DFT results

Crystal, Symmetry, Method, Remark, Result, measured
Ho5Ni3Be, C2/m, r²SCAN, 4f moments left out, maximum on-site magnetic moment 0.08 μ_B; magnetization 0.03 T; unsigned degree of spin polarisation at E_F 1 %; energy of the lowest non-ferromagnetic order relative to the ferromagnetic state 10 meV per magnetic atom, -
Mg4Co2GeO8, I4/mmm, HSE, -, maximum on-site magnetic moment 2.60 μ_B; magnetization 0.00 T; energy of the lowest non-ferromagnetic order relative to the ferromagnetic state -58 meV per magnetic atom, -
NaNiF4, C2, r2SCAN+U, -, maximum on-site magnetic moment 1.75 μ_B; magnetization 0.00 T; energy of the lowest non-ferromagnetic order relative to the ferromagnetic state -3 meV per magnetic atom, -
CuMoCl4, P-1, r2SCAN+rVV10, -, maximum on-site magnetic moment 1.67 μ_B; magnetization 0.00 T; energy of the lowest non-ferromagnetic order relative to the ferromagnetic state -211 meV per magnetic atom, -
RbNiI3, P63/mmc, r2SCAN+rVV10, -, maximum on-site magnetic moment 1.41 μ_B; magnetization 0.00 T; energy of the lowest non-ferromagnetic order relative to the ferromagnetic state -25 meV per magnetic atom, -
MnSe (manganese selenide), Pm-3n, r²SCAN, -, maximum on-site magnetic moment 4.24 μ_B; magnetization 0.00 T; energy of the lowest non-ferromagnetic order relative to the ferromagnetic state -138 meV per magnetic atom, -
ZrCoNiGa, F-43m, r²SCAN, -, maximum on-site magnetic moment 1.49 μ_B; magnetization 0.41 T; unsigned degree of spin polarisation at E_F 86 %; energy of the lowest non-ferromagnetic order relative to the ferromagnetic state 25.6 meV per magnetic atom, -
FeCoAl, P-3m1, r²SCAN, -, maximum on-site magnetic moment 2.91 μ_B; magnetization 1.19 T; unsigned degree of spin polarisation at E_F 41 %; energy of the lowest non-ferromagnetic order relative to the ferromagnetic state 6 meV per magnetic atom, -
KRuO3, R-3, HSE, -, maximum on-site magnetic moment 1.54 μ_B; magnetization 0.00 T, -
CrTiO3F, Cc, GGA-PBE, -, maximum on-site magnetic moment 2.28 μ_B; magnetization 0.00 T; energy of the lowest non-ferromagnetic order relative to the ferromagnetic state -4 meV per magnetic atom, -
Ni3MoTe4, P-43m, r²SCAN, -, maximum on-site magnetic moment 0.37 μ_B; magnetization 0.10 T; unsigned degree of spin polarisation at E_F 66 %; energy of the lowest non-ferromagnetic order relative to the ferromagnetic state 23 meV per magnetic atom, -
Na2CrS2, Cmc21, r²SCAN, -, maximum on-site magnetic moment 3.33 μ_B; magnetization 0.00 T; energy of the lowest non-ferromagnetic order relative to the ferromagnetic state -9 meV per magnetic atom, -
KCr2F6, I-4m2, r2SCAN+U, -, maximum on-site magnetic moment 3.10 μ_B; magnetization 0.00 T; energy of the lowest non-ferromagnetic order relative to the ferromagnetic state -12.8 meV per magnetic atom, -
K2AgCrCl6, P-3m1, r2SCAN+U, -, maximum on-site magnetic moment 2.76 μ_B; magnetization 0.00 T; energy of the lowest non-ferromagnetic order relative to the ferromagnetic state -1 meV per magnetic atom, -
VMnSb2, P-3m1, r²SCAN, the magnetic order is undecided, maximum on-site magnetic moment 3.71 μ_B; unsigned degree of spin polarisation at E_F 4 %, -
cubic CaNbF6, -, r²SCAN, -, maximum on-site magnetic moment 0.48 μ_B, -
GdBO3 (gadolinium borate), Pnma, r²SCAN, -, maximum on-site magnetic moment 6.79 μ_B; magnetization 0.00 T; energy of the lowest non-ferromagnetic order relative to the ferromagnetic state -4 meV per magnetic atom, "GdBO3 (C2/c): saturation moment per atom 1.32 μB (powder, 2 K, magnetisation saturated in 9 T)"
VMoO4F2, P-1, r2SCAN+rVV10, -, maximum on-site magnetic moment 0.55 μ_B; magnetization 0.00 T; energy of the lowest non-ferromagnetic order relative to the ferromagnetic state -32 meV per magnetic atom, -
La2Mn2O5, Ima2, r2SCAN+U, -, maximum on-site magnetic moment 4.05 μ_B; magnetization 0.00 T; energy of the lowest non-ferromagnetic order relative to the ferromagnetic state -55 meV per magnetic atom, -
NpMn2Si2, I4/mmm, r²SCAN, -, maximum on-site magnetic moment 3.67 μ_B; magnetization 0.00 T; unsigned degree of spin polarisation at E_F 0.0 %; energy of the lowest non-ferromagnetic order relative to the ferromagnetic state -195 meV per magnetic atom, -
MoNi8, I4/mmm, GGA-PBE, -, maximum on-site magnetic moment 0.07 μ_B; magnetization 0.04 T; unsigned degree of spin polarisation at E_F 14 %; energy of the lowest non-ferromagnetic order relative to the ferromagnetic state 0.0 meV per magnetic atom, -
NpTe (neptunium monotelluride), Fm-3m, r2SCAN+rVV10, -, maximum on-site magnetic moment 3.96 μ_B; magnetization 0.00 T; unsigned degree of spin polarisation at E_F 0.0 %; energy of the lowest non-ferromagnetic order relative to the ferromagnetic state -325 meV per magnetic atom, -
Li5PtO6, C2/m, r²SCAN, -, maximum on-site magnetic moment 0.78 μ_B; magnetization 0.00 T; energy of the lowest non-ferromagnetic order relative to the ferromagnetic state -14.4 meV per magnetic atom, -
Na3TlFe2O6, C2/m, r2SCAN+U, -, maximum on-site magnetic moment 4.04 μ_B; magnetization 0.00 T; energy of the lowest non-ferromagnetic order relative to the ferromagnetic state -1 meV per magnetic atom, -
LaTl, P4/mmm, r²SCAN, the magnetic order is undecided, maximum on-site magnetic moment 0.16 μ_B; magnetization 0.00 T; unsigned degree of spin polarisation at E_F 0.0 %; energy of the lowest non-ferromagnetic order relative to the ferromagnetic state -1 meV per magnetic atom, -
Hf3Fe2H8, Cmmm, r²SCAN, -, maximum on-site magnetic moment 1.62 μ_B; magnetization 0.00 T; unsigned degree of spin polarisation at E_F 0.0 %; energy of the lowest non-ferromagnetic order relative to the ferromagnetic state -90 meV per magnetic atom, -
Li2TiVO4, P-1, r²SCAN, -, maximum on-site magnetic moment 1.78 μ_B; magnetization 0.00 T; energy of the lowest non-ferromagnetic order relative to the ferromagnetic state -177 meV per magnetic atom, -
EuB6 (europium hexaboride), Pm-3m, r²SCAN, -, maximum on-site magnetic moment 6.73 μ_B; magnetization 1.11 T; unsigned degree of spin polarisation at E_F 85 %; energy of the lowest non-ferromagnetic order relative to the ferromagnetic state 4 meV per magnetic atom, saturation magnetisation 1.1 T (low temperature)
KEuAu5Si3, P4mm, r²SCAN, -, maximum on-site magnetic moment 6.76 μ_B; magnetization 0.00 T; unsigned degree of spin polarisation at E_F 0.0 %; energy of the lowest non-ferromagnetic order relative to the ferromagnetic state -4 meV per magnetic atom, -
U2Cu2As3O, P4/nmm, r2SCAN+rVV10, -, maximum on-site magnetic moment 2.26 μ_B; magnetization 0.40 T; unsigned degree of spin polarisation at E_F 86 %; energy of the lowest non-ferromagnetic order relative to the ferromagnetic state 6 meV per magnetic atom, -
VCo3B2, P6/mmm, r²SCAN, -, maximum on-site magnetic moment 1.70 μ_B; magnetization 0.15 T; unsigned degree of spin polarisation at E_F 44 %; energy of the lowest non-ferromagnetic order relative to the ferromagnetic state 20 meV per magnetic atom, -
EuCrO2, P4/mmm, HSE, -, maximum on-site magnetic moment 6.75 μ_B; magnetization 0.00 T; energy of the lowest non-ferromagnetic order relative to the ferromagnetic state -151 meV per magnetic atom, -